formula & symmetry & case & lab value & theory & remark & result \\
\hline
ordered Ge$_{0.25}$Si$_{0.75}$ & Pmc2$_1$ & +4.5% shear strain between [001] and [100] & - & DFT-HSE06 & - & calculated band gap E$_g$ 0.7 eV \\
NaCl-type CsCl & - & at 4 GPa & CsCl (Pm-3m): highest zone-centre phonon = 101 cm⁻¹ (film, far-infrared transmission) & PBE+D3(BJ) & without LO-TO splitting & maximum zone-center phonon frequency (no LO-TO splitting) 145 1/cm \\
ordered InSe$_{0.75}$S$_{0.25}$ & Cm & - & - & HSE06@PBE & - & calculated band gap E$_g$ 1.0 eV \\
CuAu-type In$_{0.5}$Ga$_{0.5}$As & - & - & - & PBE+D3 & - & volume per atom 26 Å^3/atom \\
K2TaNbO6 & C2 & - & - & DFT-PBEsol & doubtful & average electron effective mass 2.25 m0 \\
HfSSe & P2/m & +1% uniaxial strain along [001] & - & PBE+D3(BJ) & - & lattice parameter a 5.946 Å; b 3.651 Å; unit cell dimension c 6.383 Å; mass density 6.939 g cm⁻³; nearest-neighbor distance averaged over all atoms 2.584 Å; shortest center-to-vertex distance in the S coordination polyhedron 2.545 Å \\
ordered In$_{0.25}$Al$_{0.75}$P$_{0.5}$As$_{0.5}$ & Pm & +2.4% biaxial strain in the (001) plane, other dimensions held & - & PBE+D3(BJ) & doubtful & average electron effective mass 0.20 m0 \\
GaAs & Fm$\bar{3}$m & on the lattice of InAs & unstrained GaAs (zincblende, F-43m): band gap = 1.43 eV & MS2 & - & calculated band gap E$_g$ 0.0 eV \\
SbB$_7$N$_8$ & Cm & -1.5% uniaxial strain along [010] & - & PBE+D3(BJ) & - & lattice parameter a 16.62 Å; b 2.520 Å; unit cell dimension c 8.768 Å; mass density 2.865 g cm⁻³; nearest-neighbor distance averaged over all atoms 1.484 Å; shortest center-to-vertex distance in the B coordination polyhedron 1.427 Å \\
YSi$_2$TaO$_8$ & I$\bar{4}$m2 & -1% uniaxial strain along [100] & - & HSE06@PBE & - & calculated E$_g$ (direct) 5.563 eV \\
ordered Ta$_{0.25}$Nb$_{0.75}$P & C2 & -1% uniaxial strain along [100] & - & DFT (LDA) & - & strain-induced change in total energy 1.912 meV atom⁻¹; uniaxial normal stress (compression negative) -3.962 GPa \\
YLaAl$_2$O$_6$ & P$\bar{3}$m1 & - & - & DFT-PBE & - & lowest q = 0 optical phonon frequency ν$_{opt}$ (minus sign if imaginary) 99.13 1/cm \\
Co2InSn & P21 & at 4 GPa & - & PET-OMat-S (machine-learned potential) & - & volume per atom 15 Å^3/atom \\
ZrAgZnC$_2$ & I$\bar{4}$m2 & -1.6% biaxial strain in the (001) plane & - & DFT-r2SCAN & - & volume per atom 19 Å^3/atom \\
FeCoNi & P3m1 & +1% biaxial strain in the (0001) plane & unstrained Fe0.333Co0.333Ni0.333 (alloy, Fm-3m): saturation moment per atom = 1.702 μB (5 K, SQUID magnetometry) & DFT-PBE & - & net spin moment 1.6 μB per atom \\
MgZn$_2$S$_2$Se & P3m1 & -3% biaxial strain in the (0001) plane & - & revPBE & - & strain-induced change in total energy 15.78 meV atom⁻¹; avg. in-plane stress (+ = tension) -3.778 GPa \\